DFT results

Sr$_{4}$SeSI$_{4}$ (C2/m) was studied in TASK, where its hole effective mass m$_{h}$* harmonically averaged over directions equals 0.903 m_0.
DySI (Pmmn) was studied in rVV10 (remark: not the ground state), where its net spin moment equals 1.67 μB per atom.
Within PBEsol+D3, Sb substituting for Si (SbSi) in bismuth metasilicate (Cmc2$_{1}$) (1 in 4) is found to have a net spin magnetic moment per cell of 1 μB and a largest atomic spin magnetic moment of 0.297 μB.
ScYSi$_{3}$Ge$_{3}$ (C2/m) was studied in r2SCAN+SOC (remark: doubtful: it includes the strain energy of another functional's geometry), where its formation energy equals -0.36 eV atom⁻¹.
Within mBEEF, Re2SSeTe2 (No. 2) is found to have an electron band mass of 1.43 m_0.
Neutral O at an interstitial site (O$_{\mathrm{i}}$) in Ag$_{2}$BaF$_{8}$ (I422) (33-atom cell) was studied in HSE06, where its computed largest spacing between adjacent energy levels near the Fermi level equals 3.160 eV and its computed energy gap between occupied and unoccupied states equals 3.160 eV.
Within PET-OMat-S (machine-learned potential), a neutral P vacancy (VP) (site 1 of 3) in Al$_{5}$InP$_{3}$Sb$_{3}$ (P3m1) (48-atom cell, from the pure elements) is found to have an E$_{form}$ of 3.15 eV.
Within PBEsol, the (001) face of silyl rubidium (P2$_{1}$/m) (13.2 Å film) is found to have a surface energy per unit area of 0.21 J/m².
Hf substituting for Ta (HfTa) (site 1 of 2) in 1T'-tantalum(IV) telluride (C2/m) (1 in 9) was studied in r2SCAN, where its density of states N(E) averaged over approximately E$_{F}$ ± 0.4 eV equals 0.394 states/eV per atom.
A neutral Ir-on-Cu antisite (IrCu) in CuIr$_{3}$ (P4/mmm) (32-atom cell, Cu-rich) was studied in PET-OMat-S (machine-learned potential), where its E$_{form}$ equals 0.15 eV.
Within HSE06, Ge substituting for P (GeP) (site 1 of 3) in Ga$_{2}$In$_{3}$P$_{5}$ (C2) (1 in 15) is found to have a computed largest spacing between adjacent energy levels near the Fermi level of 1.496 eV and a computed energy gap between occupied and unoccupied states of 0.000 eV.
The (101) face of Ca$_{4}$Ba$_{3}$ (I4/mmm) (9.2 Å film) was studied in r2SCAN, where its density of states N(E) averaged over approximately E$_{F}$ ± 0.2 eV equals 1.348 states/eV per atom.
A two-dimensional (2D) nanosheet of arsenic(III) telluride was studied in HSE06, where its computed largest spacing between adjacent energy levels near the Fermi level equals 0.938 eV and its computed energy gap between occupied and unoccupied states equals 0.938 eV.
YPd2Sn (P63/mmc) was studied in mBEEF (remark: doubtful: it includes the strain energy of another functional's geometry), where its formation energy equals -1.03 eV atom⁻¹.
As measured, undoped CdGeAs2 (I-42d) has a band gap of 0.53 eV. Within HSE06, In substituting for Cd (InCd) in chalcopyrite cadmium germanium diarsenide (I-42d) (1 in 10) is found to have a computed largest spacing between adjacent energy levels near the Fermi level of 0.273 eV and a computed energy gap between occupied and unoccupied states of 0.000 eV.
CoPdSb$_{4}$ (P2$_{1}$/c) was studied in GAM, where its density of states N(E) averaged over approximately E$_{F}$ ± 0.4 eV equals 0.530 states/eV per atom.
A neutral S vacancy (VS) in HfCu$_{2}$SSe$_{2}$ (P-1) (24-atom cell) was studied in DD-r2SCANH+SOC, where its computed largest spacing between adjacent energy levels near the Fermi level equals 1.039 eV and its computed energy gap between occupied and unoccupied states equals 1.039 eV.
Within PBEsol, Co$_{3}$Ru$_{5}$Ge$_{2}$Si$_{6}$ (P4mm) is found to have a density of states N(E) averaged over approximately E$_{F}$ ± 0.4 eV of 0.404 states/eV per atom, a spin polarization ratio near the Fermi energy of -12.71 % and a largest atomic spin magnetic moment of 0.525 μB.
Within r2SCAN, Li substituting for Cu (LiCu) in In$_{4}$CuAg (Cccm) (1 in 6) is found to have a unit-cell edge length a of 5.501 Å, a unit-cell parameter b of 9.614 Å, a c of 9.577 Å, an avg. dopant–NN distance (10 neighbors) of 2.884 Å and a relative variation of the volume per atom of 0.703 %.
A Ta_V^0 center in V2TaZrGe2 (No. 99) (24-atom cell) was studied in PBEsol, where its density of states N(E) averaged over approximately E$_{F}$ ± 0.4 eV equals 0.485 states/eV per atom.
The (100) face of In$_{2}$ScY$_{2}$ (P4/mbm) (15.6 Å film) was studied in HSE06, where its E$_{vac}$ − E$_{F}$ equals 3.42 eV.
The (100) surface of RaBe2P2 (I4/mmm) (5.6 Å film) was studied in r2SCAN, where its computed direct band gap equals 0.461 eV.
Cd$_{2}$Fe$_{7}$MnTa$_{2}$ (Pm) was studied in MACE-MPA-0 (machine-learned potential), where its bulk modulus equals 181 GPa.
Within PBEsol+DMFT, the (100) face of BiPdCa (Pnma) (3.7 Å film) is found to have a largest long-lived d-shell local moment in the paramagnetic state of 0.015 μB, a maximum equal-time d-shell moment of 0.586 μB and a QP mass enhancement of 1.007.
The (010) face of Rh$_{3}$MnSc$_{2}$ (Cmmm) (13.1 Å film) was studied in PBEsol, where its E$_{vac}$ − E$_{F}$ equals 4.07 eV.
Ba4CoTaO8 (Cmmm) was studied in r2SCAN, where its largest atomic spin magnetic moment equals 3.023 μB.
Cd$_{2}$BaRb$_{2}$Se$_{4}$ (C2/m) was studied in HSE06, where its computed band gap equals 2.23 eV.
Within HSE06, Ge substituting for In (GeIn) in GaInNb$_{4}$B$_{2}$ (P-6m2) (1 in 4) is found to have a density of states N(E) averaged over approximately E$_{F}$ ± 0.4 eV of 0.262 states/eV per atom.
CoRu$_{5}$Nb$_{4}$ (C2/m) was studied in HSE06, where its density of states N(E) averaged over approximately E$_{F}$ ± 0.2 eV equals 0.289 states/eV per atom.
La at a substitutional site (LaW) (12-fold site) in wolfram (Pm-3n) (12.5% La) was studied in WC, where its density of states N(E) averaged over approximately E$_{F}$ ± 0.4 eV equals 0.955 states/eV per atom.
Within r2SCAN, a sheet of ScInTe3 (Cmc21) (1 layer) is found to have an electron affinity χ of 4.58 eV.
Within MACE-MPA-0+D3(BJ) (machine-learned potential), CdZnCu$_{4}$Ge$_{2}$S$_{2}$Se$_{6}$ (Cm) is found to have a cell volume per atom of 21.4 A^3/atom.